First-principles data

Task: estimate the G0W0@r2SCAN result for tungsten sulfoselenide (P-3m1).
Answer: calculated band gap by G0W0 1.40 eV
In experiments on WSeS (P3m1), the optical gap is 1.89 eV (film, 1 layer, 4 K, reflectance contrast and photoluminescence).

Q: What does VASP (PBEsol with hybrid band edges) give for Ta-doped MoS2 (10^20.2 cm⁻³) grown at 1100 °C with an anion share of 0?
A: The log10 of the holes per cm³ is 19.10 and the supersaturation is -0.464 eV.